Calculated properties

Task: estimate the PBEsol result for Al6As5Sb (#115).
Answer: shear modulus (Hill average) 37.16 GPa, Young's modulus (Hill average) 94.41 GPa, elastic constant C11 125.8 GPa, elastic constant C12 28.54 GPa and elastic constant C13 51.64 GPa

Task: estimate the r2SCAN result for HgO (#87) (remark: without LO-TO splitting).
Answer: top optical phonon 572 cm-1

Q: What does PET-OMAD-S (machine-learned potential) give for BaCaZn2Pb2 (P-3m1)?
A: The volume is 28 Å³/atom.

Q: What does r2SCAN+SOC give for ordered AgHgPSe3.5S0.5 (#1) (remark: doubtful: it includes the strain energy of another functional's geometry)?
A: The energy of formation is -0.2 eV/atom.

Q: What does rev-vdW-DF2 give for ordered Sn0.5Ge0.5Se0.5S0.25Te0.25 (#6)?
A: The energy of formation is -0.3 eV/atom.

Task: estimate the HSE06 result for KCaYF6 (#174).
Answer: transverse speed of sound in a polycrystal 3.076 km/s and elastic Debye temperature 430.3 K

Q: What does PBEsol give for Ag2PbSe2Te (Cmc21)?
A: The energy of formation is 0.0 eV/atom.

Measurements on In0.5Al0.5N (alloy, wurtzite, P63mc) find an optical gap of 2.56 eV (film, sputtered on sapphire, degenerate n-type 10^20-10^21 cm-3, Burstein-Moss shifted).
Task: estimate the LDA result for ordered In0.5Al0.5N (#156).
Answer: calculated band gap 1.1 eV

Q: What does HSE06 give for Sn2Ge7CSi2 (#1) (remark: doubtful: it includes the strain energy of another functional's geometry)?
A: The energy of formation is 0.2 eV/atom.

Task: estimate the PET-MAD-S 1.6 (machine-learned potential) result for ordered In0.75Ga0.25P0.75As0.25 (#38).
Answer: volume 25 Å³/atom

Q: What does PBEsol give for ordered Cd0.5Hg0.5S (#115) (at 8 GPa)?
A: The volume is 23 Å³/atom.

Q: What does r2SCAN give for AlIn2Se2S2 (#12)?
A: The volume is 22 Å³/atom.

Task: estimate the PBEsol result for Li2TlAsO4 (I-42m).
Answer: elastic Debye temperature 243.9 K

Task: estimate the PBEsol result for ordered Au2AgZn0.5Cd0.5 (#139) (+2% uniaxial strain along [110]).
Answer: density of states within about 0.2 eV of the Fermi level 0.291 states/eV per atom, energy relative to the unstrained cell 0.632 meV/atom and uniaxial stress, positive in tension 0.681 GPa

Task: estimate the BEEF-vdW result for Ti3S5Se (#146).
Answer: energy of formation -1.3 eV/atom

Q: What does LC-ωPBE give for Fr5CuO2Po (#123) (+1.5% uniaxial strain along [110], other dimensions held)?
A: The calculated band gap is 6.0 eV.

As measured, unstrained TaS2 (2H, P63/mmc) has a highest zone-centre phonon of 404 cm⁻¹ (single crystal, 300 K, Raman spectroscopy).
Q: What does HSE06+D3(BJ) give for 2H-TaS2 (#194) (+1.5% biaxial strain in the (0001) plane) (remark: without LO-TO splitting)?
A: The top optical phonon is 418 cm-1.

Task: estimate the r2SCAN result for Na3H2At (#139).
Answer: mean electronic relative permittivity 3.416, long-wavelength refractive index (mean over directions) 1.848 and birefringence (extraordinary less ordinary index) 0.009

Q: What does PBEsol give for Ti2Si (#194)?
A: The energy relative to the P-62m structure is 38.09 meV/atom.

Task: estimate the HSE06 result for CaMg2Se3 (#71) (on the lattice of CaMg2S3).
Answer: calculated band gap 3.2 eV

Task: estimate the rev-vdW-DF2 result for SrZrSi2O7 (#5) (+2% biaxial strain in the (001) plane).
Answer: calculated smallest direct gap 4.520 eV

Q: What does r2SCAN+SOC give for Y3AgAl3Ge2 (#189)?
A: The volume is 20 Å³/atom.

Q: What does PBEsol give for V2Pt3Zn (#123) (-0.75% uniaxial strain along [001])?
A: The lowest optical phonon at the zone centre (negative if imaginary) is 68.50 cm⁻¹.

Task: estimate the TPSS result for HgNi (#221).
Answer: density of states within about 0.2 eV of the Fermi level 0.605 states/eV per atom and mean Fermi velocity 5.527 10⁵ m/s

Q: What does LDA+U give for MnMgC2O6 (#148)?
A: The largest spin moment on one atom is 4.619 μB.

Q: What does optB86b-vdW+SOC give for FeRhNi4 (#38)?
A: The density of states within about 0.2 eV of the Fermi level is 1.026 states/eV per atom, the largest spin moment on one atom is 2.772 μB and the largest orbital moment on one atom, in size is 0.049 μB.

Q: What does EAM (force field) give for TaMo2Pt (#40)?
A: The shear modulus (Hill average) is 91.24 GPa, the Young's modulus (Hill average) is 243.4 GPa, the highest zone-centre vibration of the computed cell is 317.2 cm⁻¹, the energy of mixing from Mo3Pt and Ta3Pt in the Pm-3n structure is -54.40 meV/atom, the Poisson's ratio (Hill average) is 0.334 and the longitudinal speed of sound in a polycrystal is 5.077 km/s.

Task: estimate the HSE06@PBE result for B3N2P (I-4m2) (+1.5% uniaxial strain along [100]).
Answer: calculated smallest direct gap 2.435 eV

Task: estimate the r2SCAN result for NaLi2V3O6 (#8).
Answer: mean distance from the V site to its 6 nearest neighbours 1.995 Å

Q: What does r2SCAN give for Co2Sn3Pb (#42) (at 2 GPa) (remark: without LO-TO splitting)?
A: The top optical phonon is 216 cm-1.

Task: estimate the HISS result for ScAgAl (Amm2).
Answer: volume 19 Å³/atom

Q: What does r2SCAN+D4 give for CsZnBiF6 (#149)?
A: The calculated band gap is 5.0 eV.